optB88-vdW run on CrZnScO4 in #74, neutral Zn-on-Sc antisite defect, 28-atom cell, from the pure elements (remark: doubtful: it includes the strain energy of another functional's geometry) finished: defect formation energy = 5.84 eV
DFT (PBEsol) run on Hg3Eu (0001) surface in #194, 10.1 Å film (remark: not the ground state) finished: mean distance to the nearest neighbour = 3.132 Å, distance between the film's outermost nuclei = 7.840 Å, shortest distance between two atoms = 3.081 Å
DFT (r2SCAN) run on Ca2Ti2SnO8 in C2/m, (100) surface, 10.4 Å film finished: ionization potential = 3.93 eV
DFT (PBEsol) run on Hg3Cd4Se3Te4 in #8, neutral Se-site vacancy (site 2 of 3), 42-atom cell, from the pure elements finished: defect formation energy = 2.01 eV
hybrid DFT (HSE06) run on ZnLi2GeO4 (110) surface in #31, 8.2 Å film finished: calculated band gap = 4.82 eV
DFT (r2SCAN) run on Hf3S2SeTe3, isolated sheet finished: ionization potential = 4.95 eV
DFT (r2SCAN) run on Pb6Ca4As6O24BrCl in #147 finished: energy of formation = -1.91 eV per atom
DFT (r2SCAN) run on SnTiS4 in #17 finished: lattice constant a = 5.668 Å, lattice constant b = 10.11 Å, lattice constant c = 5.646 Å
optB88-vdW run on PdSeO3 in #12 finished: volume = 15.1 Å³ per atom [lab value: PdSeO3 (P21/m): volume = 15.14 Å³/atom (193 K, diffraction)]
EAM (force field) run on Cu2Pt3Co (110) surface in #25, 8.7 Å film finished: surface energy = 2.14 J/m²
PET-OMAD-S (machine-learned potential) run on Ge9C (11-20) surface in #160, 7.8 Å film finished: surface energy = 0.85 J/m²
vdW-DF-cx run on InCd2NaS4 in #8 finished: volume = 26.1 Å³ per atom
hybrid DFT (HSE06) run on Ca5As4P4 (010) surface in #12, 18.1 Å film finished: electron affinity = 2.20 eV
mBEEF run on BaCa2Au2 in Cmc21, (010) surface, 14.6 Å film finished: work function = 2.77 eV
DFT (r2SCAN) run on HfSc4Mg3 in #123 finished: volume = 23.4 Å³ per atom
r²SCAN+rVV10 run on Pt5NiGe3 in Amm2, (010) surface, 11.5 Å film finished: work function = 5.14 eV
DFT (r2SCAN) run on Ga6SbAs5 in P31m finished: calculated smallest direct gap = 0.550 eV
HSE12s run on Ni2PdPtFe2 (101) surface in #123, 7.7 Å film finished: calculated band gap = 0.00 eV
TM run on La4AgPdNi6As8 in I-42m (remark: doubtful: the average over energy may be far from the value at the Fermi level itself, and can even change the other way) finished: density of states within about 0.4 eV of the Fermi level = 0.466 states/eV per atom
DFT (PBEsol) run on Ga2Ti6C in #225, Zn incorporated on the Ga sublattice, 1 in 8 finished: density of states within about 0.4 eV of the Fermi level = 1.073 states/eV per atom, net spin moment of the cell = 8.55 μB, largest spin moment on one atom = 0.202 μB
DFT (PBEsol) run on GdFeO3-type MnBiO3 (001) surface, 5.4 Å film finished: surface energy = 0.60 J/m²
vdW-DF-cx run on MoVPtSe6 in #8 finished: density of states within about 0.2 eV of the Fermi level = 0.316 states/eV per atom
DFT (r2SCAN) run on Ag2GeSSe2 (010) surface in #36, 7.1 Å film finished: surface energy = 0.18 J/m²
DFT (r2SCAN) run on Al6Ga2N7P in #156, Mg incorporated on the Al sublattice (site 6 of 6), 1 in 18 finished: lattice constant a = 3.198 Å, lattice constant c = 20.89 Å, mean distance from the doped site to its 4 nearest neighbours = 2.071 Å, change in volume per atom = 0.049 %